Computed values

We ran DFT-PBE on Fe4Co3Ni [I4/mmm] (+2.4% biaxial strain in the (100) plane) and found that its lattice parameter c is 11.61 Å, its density ρ is 8.024 g/cc, its average nearest-neighbor distance ⟨dNN⟩ is 2.450 Å, its minimum distance from Co to its nearest neighbors is 2.444 Å, its maximum first-shell Co–neighbour separation r_max is 2.532 Å and its ε⊥ (normal to the (100) plane) is -1.870 %.
Experimentally, Li3Al2 (R-3m) has a = 4.508, c = 14.259 Å. When Li3Al2 [R-3m] is calculated with DFT (r2SCAN) (remark: doubtful), the lattice parameter c is 14.12 Å.
We ran DFT-PBE on ordered Si0.5Ge0.5 [P-6m2] ((10-10) plane strained biaxially by +1.6%) and found that its lattice parameter c is 13.27 Å, its density ρ is 3.698 g/cc, its average nearest-neighbor distance ⟨dNN⟩ is 2.433 Å, its minimum distance from Si to its nearest neighbors is 2.409 Å, its maximum first-shell Si–neighbour separation r_max is 2.472 Å and its ε⊥ (normal to the (10-10) plane) is -0.777 %.
We ran DFT (LDA) on ordered Hf0.5Zr0.5C [P4/mmm] (-3% axial strain in the [100] direction) and found that its lattice parameter c is 4.631 Å, its density ρ is 10.11 g/cc, its average nearest-neighbor distance ⟨dNN⟩ is 2.283 Å, its minimum distance from Hf to its nearest neighbors is 2.283 Å, its maximum first-shell Hf–neighbour separation r_max is 2.315 Å and its average lateral strain is 0.671 %.
When GaAl2P3 [I-4m2] (-1% biaxial strain in the (100) plane) is calculated with DFT-PBEsol, the lattice parameter c is 16.20 Å, the density ρ is 2.986 g/cc, the average nearest-neighbor distance ⟨dNN⟩ is 2.349 Å, the minimum distance from Al to its nearest neighbors is 2.349 Å, the maximum first-shell Al–neighbour separation r_max is 2.361 Å and the ε⊥ (normal to the (100) plane) is 0.650 %.
We ran PBE+D3(BJ) on ordered HfS1.5Te0.5 [P3m1] (remark: doubtful) and found that its lattice parameter c is 12.15 Å.
We ran DFT-PBEsol on B2CS [R3m] (at 1.5 GPa) (remark: doubtful) and found that its lattice parameter c is 14.68 Å.
When LuH3O3 [P63] ((11-20) plane strained biaxially by +3%) is calculated with DFT-PBEsol, the lattice parameter c is 3.523 Å, the density ρ is 6.481 g/cc, the average nearest-neighbor distance ⟨dNN⟩ is 1.172 Å, the minimum distance from Lu to its nearest neighbors is 2.325 Å, the maximum first-shell Lu–neighbour separation r_max is 2.826 Å and the ε⊥ (normal to the (11-20) plane) is -2.517 %.
When SnTiCaSrO6 [I-4] ((100) plane strained biaxially by -0.5%) is calculated with DFT-PBE, the lattice parameter c is 8.029 Å, the density ρ is 5.191 g/cc, the average nearest-neighbor distance ⟨dNN⟩ is 2.089 Å, the minimum distance from Sr to its nearest neighbors is 2.591 Å, the maximum first-shell Sr–neighbour separation r_max is 3.089 Å and the ε⊥ (normal to the (100) plane) is 0.395 %.
When Fe5CoTe6 [P-3m1] is calculated with DFT-PBE (remark: doubtful), the lattice parameter c is 15.24 Å.
We ran DFT-PBE on Pb2CGe [P-4m2] (remark: doubtful) and found that its lattice parameter c is 6.224 Å.
We ran PBE+D3(BJ) on AlBP2 [P-3m1] (remark: doubtful) and found that its lattice parameter c is 13.12 Å.